Computed values

Measurements on Cr (Im-3m) find a band gap of 0 eV (a metal, no gap). We ran revPBE+D3 on chromium (space group Im$\bar{3}$m, no. 229) and found that its computed band gap is 0.0 eV. As measured, LiCl (Fm-3m) has a band gap of 9.4 eV (rock salt, mostly low-temperature values). When rocksalt lithium chloride (space group Fm$\bar{3}$m, no. 225) (based on the r2SCAN crystal structure) is calculated with PBE0, the computed band gap is 8.5 eV. In experiments on NaO5V2 (Pmmn), the optical gap is 0.9 eV (single crystal, 300 K, ellipsometry). When alpha′-NaO$_{5}$V$_{2}$ (cell and ions relaxed in r2SCAN+U) is calculated with G0W0@r2SCAN (remark: by VASP), the computed band gap is 1.8 eV. Experiment gives Y2C (R-3m) a band gap of 0 eV (metallic, no gap). We ran revPBE on diyttrium carbide electride and found that its computed band gap is 0.0 eV. In the lab, AlN (F-43m) shows a band gap of 5.34 eV (zinc blende, indirect). We ran vdW-DF-cx on aluminum nitride (space group F$\bar{4}$3m, no. 216) and found that its computed band gap is 3.3 eV. In the lab, CoSb2O6 (P42/mnm) shows an optical gap of 1.82 eV (powder, UV-visible spectroscopy). When trirutile cobalt antimonate is calculated with HSE06, corrected for spin-orbit coupling, the computed band gap is 2.0 eV. When Pb5Ge3O11 (P3) is measured, the band gap is 3.2 eV (single crystal, approximate). We ran rVV10 on lead germanate (space group P3, no. 143) and found that its computed band gap is 2.2 eV. We ran HSE06+D3 on Fe2Ge3 (space group P-4c2) and found that its computed band gap is 0.1 eV. When scheelite strontium tungstate (space group I4$_{1}$/a, no. 88) (based on the r2SCAN crystal structure) is calculated with LAK, the computed band gap is 5.2 eV. Experiment gives CuInSe2 (I-42d) a band gap of 1.01 eV. We ran optB88-vdW on α-copper indium diselenide and found that its computed band gap is 0.0 eV. Experimentally, CuGaTe2 (I-42d) has a band gap of 1.2 eV. We ran r2SCAN+rVV10 on chalcopyrite copper gallium telluride and found that its computed band gap is 0.8 eV. Experimentally, ZnCo2O4 (Fd-3m) has an optical gap of 2.26 eV (film, optical transmission). We ran r2SCAN+U on zinc cobaltite (space group Fd$\bar{3}$m, no. 227) and found that its computed band gap is 2.6 eV. In the lab, CoP2 (P21/c) shows a band gap of 0.34 eV (powder, temperature dependence of resistivity). When cobalt diphosphide (space group P2$_{1}$/c, no. 14) (based on the r2SCAN crystal structure) is calculated with PBE0, the computed band gap is 1.4 eV. In experiments on CoTiO3 (R-3), the band gap is 2.2 eV. We ran CAM-B3LYP on ilmenite-type cobalt titanate (cell and ions relaxed in r2SCAN+U) and found that its computed band gap is 7.0 eV. We ran HSE06 on layered lithium cobalt oxide (space group R$\bar{3}$m, no. 166) (cell and ions relaxed in r2SCAN+U) and found that its computed band gap is 4.2 eV. When Ba$_{3}$Ho$_{2}$P$_{4}$S$_{16}$ (space group Pbcn, no. 60) is calculated with vdW-DF2 (remark: 4f levels left out), the computed band gap is 2.2 eV.